DFT results

[GGA-PBE] ordered Mg0.2Zn0.8O (R3m): mean atomic volume = 12.4 Å³ per atom
[GGA-PBEsol] 2H-copper gallium oxide, +2% biaxial strain in the (0001) plane (remark: without LO-TO splitting): highest-frequency Γ mode without LO–TO splitting = 740 cm-1; vs experimental value: unstrained CuGaO2 (rhombohedral delafossite, R-3m): highest zone-centre phonon 729 cm⁻¹ (Raman spectroscopy)
[TPSS] vanadium tantalum carbide (VTaC2) (R-3m), +2.25% uniaxial strain along [0001]: calculated band-gap energy = 0.00 eV
[PET-MAD-S 1.6 (machine-learned potential)] Zn6S2Se3Te (P3m1): stiffness matrix element C44 = 25.07 GPa, Hill-averaged Poisson ratio = 0.295, longitudinal acoustic velocity (polycrystalline average) = 4.487 km s⁻¹, v_t (polycrystal) = 2.421 km s⁻¹, elastic Debye temperature θ_D = 284.6 K
[GGA-PBE] ordered Ge1.5Si1.5N4 (Imm2), +0.75% shear strain between [001] and [010]: nearest-neighbor distance averaged over all atoms = 1.870 angstrom, minimum first-shell distance around N = 1.804 angstrom, longest N bond length in the first coordination shell = 2.016 angstrom
[GGA-PBEsol] MoSSe, sheet (remark: doubtful): ionization potential = 5.32 eV
[PBE+D3(BJ)] SnGeS2Se2 (P2/m): calculated band-gap energy = 0.27 eV
[GGA-PBEsol] aluminum oxide (R3m), +2.4% uniaxial strain along [0001]: reciprocal of the direction-averaged inverse hole effective mass = 0.761 m₀, strain energy = 5.647 meV per atom, uniaxial stress (tension positive) = 8.454 GPa
[PBE+D3(BJ)] SnGeSi2O8 (C2), +1.6% uniaxial strain along [100], other dimensions held: reciprocal of the direction-averaged inverse hole effective mass = 2.852 m₀
[PET-OMAD-S (machine-learned potential)] cubic perovskite CaNbO3 (Pm-3m): bulk elastic modulus = 191 GPa
[r²SCAN] Y2Sc3Al2InN8 (Pmm2), +5.4% shear strain between [100] and [010]: m_e* = 0.35 m₀
[PBE+U] cesium iron zinc fluoride (Cs3FeZn2F9) (P63/mmc): mean atomic volume = 16.7 Å³ per atom
[PET-OMAD-S+D3(BJ) (machine-learned potential)] InBNP (P3m1), at 5 GPa: frequency of the lowest Γ-point optical mode (negative values denote imaginary frequencies) = 115.3 cm-1
[GGA-PBEsol] MgZnAsF (P3m1), at 2 GPa (remark: without LO-TO splitting): highest-frequency Γ mode without LO–TO splitting = 410 cm-1
[MACE-MPA-0 (machine-learned potential)] titanium molybdenum aluminum carbide (Ti3Mo3Al2C4) (P3m1): stiffness matrix element C44 = 124.9 GPa, Hill-averaged Poisson ratio = 0.251, longitudinal acoustic velocity (polycrystalline average) = 7.780 km s⁻¹, v_t (polycrystal) = 4.485 km s⁻¹, elastic Debye temperature θ_D = 641.7 K
[GGA-PBEsol] Pb2Ag2CTe (P-6m2), on the lattice of Ba2Ag2CTe: nearest-neighbor distance averaged over all atoms = 2.761 angstrom, mean bond length between the Pb site and its 6 nearest neighbours = 3.093 angstrom
[GGA-PBE] HfSnO4 (P-421m): E_form = -2.51 eV/atom
[PET-OMat-S (machine-learned potential)] SnGe2Si3N8 (Pm): bulk elastic modulus = 154 GPa
[GGA-PBEsol] YScSi2O7 (C2), +1% biaxial strain in the (010) plane: cell parameter a = 6.747 angstrom, b-axis length = 8.568 angstrom, lattice parameter c = 4.728 angstrom, density = 3.747 g/cm³, nearest-neighbor distance averaged over all atoms = 1.730 angstrom, minimum first-shell distance around Y = 2.210 angstrom
[vdW-DF-cx] SbNbCl8 (C2/m), at 2 GPa: near-Fermi-level density of states (DOS, window half-width ≈ 0.2 eV) = 0.227 states/eV per atom
[GGA-PBE] lead mercury telluride (PbHgTe2) (R-3m): mean atomic volume = 32.1 Å³ per atom
[SevenNet-0 (machine-learned potential)] Ir-Co compound IrCo3 (Cmc21): E_form = 0.04 eV/atom
[PET-OMat-S (machine-learned potential)] Pd2Co2GeSi (P-6m2) (remark: not the ground state): stiffness matrix element C11 = 92.38 GPa, stiffness matrix element C12 = 335.6 GPa, stiffness matrix element C13 = 98.90 GPa, stiffness matrix element C33 = 271.3 GPa, stiffness matrix element C44 = 33.70 GPa
[HSE03] ordered MoSe0.5S1.5, two-dimensional crystal, +0.8% biaxial strain in its plane (remark: doubtful): ionization potential = 5.88 eV
[GGA-PBE] Ti-Ru-Ir-Al compound TiRuIrAl (P4mm), +1.5% uniaxial strain along [001]: mean atomic volume = 14.3 Å³ per atom
[LDA] ordered Ga0.2Al0.8P (Imm2): reciprocal of the direction-averaged inverse hole effective mass = 0.313 m₀, G_H = 50.58 GPa, polycrystalline Young's modulus (Hill) = 127.6 GPa
[PBE+D3(BJ)] W3MoS4Se4 (Cm): cell parameter a = 25.55 angstrom, b-axis length = 3.216 angstrom, lattice parameter c = 5.567 angstrom, density = 8.118 g/cm³, nearest-neighbor distance averaged over all atoms = 2.446 angstrom, lattice angle β of the conventional cell = 102.5 deg
[GGA-PBE] TiSi3C4 (P3m1), at 3 GPa: calculated smallest valence-to-conduction band gap at the same k-point = 1.425 eV
[AM05] cubic calcium titanate (Pm-3m): mean atomic volume = 11.4 Å³ per atom; vs experimental value: CaTiO3 (Pnma): volume 11.18 Å³/atom (diffraction)
[GGA-PBEsol] CrSSe, two-dimensional crystal (remark: doubtful): WF = 5.41 eV
[r²SCAN] Fe2SbTe (P-6m2), +1.6% uniaxial strain along [0001], other dimensions held: near-Fermi-level density of states (DOS, window half-width ≈ 0.2 eV) = 0.927 states/eV per atom, mean Fermi velocity ⟨v_F⟩ = 2.641 10⁵ m/s, spin polarisation near the Fermi level = -43.61 %, maximum local spin moment = 2.099 Bohr magnetons
[LDA] ordered Sn0.5Si0.5O2 (F-43m): mean atomic volume = 21.8 Å³ per atom